Crystal & Space group & Case & Functional & Remark & Result & experiment \\
\hline
orthorhombic Ge1 Hg1 Se1(100) surface & Pmn2₁ & t_film = 11.6 Å & HISS & - & calculated energy band gap 0.53 eV & - \\
palmierite-type Sr₃V₂O₈ & - & substitutional calcium on the strontium site (Ca(Sr)) (6-fold site), 1/12 substitution & HSE06 hybrid DFT & - & calculated largest energy gap near the Fermi level 5.271 eV; calculated E_gap (HOMO-LUMO) 5.271 eV & undoped Sr3V2O8 (R-3m): band gap = 3.45 eV (powder, 295 K, UV-visible diffuse reflectance) \\
tetragonal Al1 As1 Hf2 Ni2 & I4̄2d & - & WC & doubtful: it includes the strain energy of another functional's geometry & formation enthalpy -0.72 eV per atom & - \\
PtN2O2 & R-3m & - & r²SCAN+rVV10 & - & unit-cell parameter a 3.134 Å & - \\
tetragonal Ni4 Pd1(110) surface & I4/m & t_film = 12.0 Å & HSE03 & doubtful: it includes the strain energy of another functional's geometry & γ_surf 1.51 J m-2 & - \\
hexagonal S2 Se1 Zn3 & P6₃mc & substitutional gallium on the zinc site (GaZn) (next to 3 S and 1 Se), 1/24 substitution & r2SCAN meta-GGA & - & unit-cell parameter a 3.884 Å; lattice constant c 19.11 Å; mean dopant-site bond length (CN = 4) 2.467 Å; volume change per atom 0.914 % & - \\
hexagonal Cr1 Li1 O4 Rb1 & P6₃ & substitutional fluorine on the oxygen site (FO) (5-fold site), 1/24 substitution & DFT (PBEsol) & - & calculated largest energy gap near the Fermi level 2.763 eV & - \\
body-centered cubic Mo & - & substitutional strontium dopant (SrMo), doped with 6.25% strontium & HISS & - & electronic DOS in a window of about ±0.4 eV centered on the Fermi energy 0.477 states/eV per atom & - \\
monoclinic K2 Se5 & C2/m & neutral vacant potassium site (VK), 28-atom simulation cell, K-rich chemical potentials & r2SCAN meta-GGA & - & E_form 3.06 eV & - \\
tetragonal ordered BeS₀.₅Se₀.₅ & P4̄m2 & substitutional phosphorus on the sulfur site (PS), 1/16 substitution & DFT (PBEsol) & - & ΔE_sub 2.97 eV & - \\
hexagonal Ag3 Nb4 & P6/mmm & - & r2SCAN meta-GGA & - & calculated energy band gap 0.00 eV & - \\
monoclinic Ca1 Mg2 Zn9(100) surface & C2/m & t_film = 12.7 Å & r2SCAN meta-GGA & - & WF 4.30 eV & - \\